## cubic rubidium triiodoplumbate
MACE-MPA-0+D3(BJ) (machine-learned potential) results
longitudinal speed of sound in a polycrystal: 2.423 km/s
transverse speed of sound in a polycrystal: 1.197 km/s
elastic Debye temperature: 108.6 K

## RuO2 (Pa-3)
SevenNet-l3i5 (machine-learned potential) results
longitudinal speed of sound in a polycrystal: 7.439 km/s
transverse speed of sound in a polycrystal: 3.511 km/s
elastic Debye temperature: 549.8 K
expt.: RuO2 (P42/mnm): Debye temperature = 650 K (calorimetric, heat capacity at 0.54-10 K)

## rock-salt hafnium(III) nitride
CHGNet 0.3.0 (machine-learned potential) results
longitudinal speed of sound in a polycrystal: 4.738 km/s
transverse speed of sound in a polycrystal: 1.810 km/s
elastic Debye temperature: 269.8 K
expt.: Debye temperature = 421 K (B1, calorimetric, computed per mole of metal atoms only, low-temperature specific heat)

## rock-salt SnSe (Fm-3m)
DFT-r2SCAN results
longitudinal speed of sound in a polycrystal: 4.011 km/s
transverse speed of sound in a polycrystal: 2.315 km/s
elastic Debye temperature: 254.4 K
expt.: SnSe (Pnma): transverse speed of sound = 1.25 km/s (ultrasonic pulse echo); SnSe (orthorhombic distorted rock salt, Pnma): Debye temperature = 188 K (300 K); SnSe (α, Pnma): longitudinal speed of sound = 2717 m/s

## cubic MoSTe (F-43m)
PET-MAD-S 1.6 (machine-learned potential) results
longitudinal speed of sound in a polycrystal: 3.273 km/s
transverse speed of sound in a polycrystal: 1.373 km/s
elastic Debye temperature: 163.8 K

## face-centered cubic iridium
CHGNet 0.3.0 (machine-learned potential) results
longitudinal speed of sound in a polycrystal: 4.542 km/s
transverse speed of sound in a polycrystal: 1.866 km/s
elastic Debye temperature: 257.4 K
expt.: longitudinal speed of sound = 5380 m/s (fcc, 293 K), transverse speed of sound = 3042 m/s (polycrystal, 293 K), Debye temperature = 420 K (cubic)

## PdInAl (F-43m)
SevenNet-0 (machine-learned potential) results
longitudinal speed of sound in a polycrystal: 3.966 km/s
transverse speed of sound in a polycrystal: 1.369 km/s
elastic Debye temperature: 170.7 K

## Ta (Im-3m)
PET-MAD-S 1.6 (machine-learned potential) results
longitudinal speed of sound in a polycrystal: 3.331 km/s
transverse speed of sound in a polycrystal: 1.469 km/s
elastic Debye temperature: 187.9 K
expt.: longitudinal speed of sound = 4100 m/s, or 4.1 km/s (bcc), transverse speed of sound = 2036 m/s (293 K), Debye temperature = 245 K (bcc, 298 K)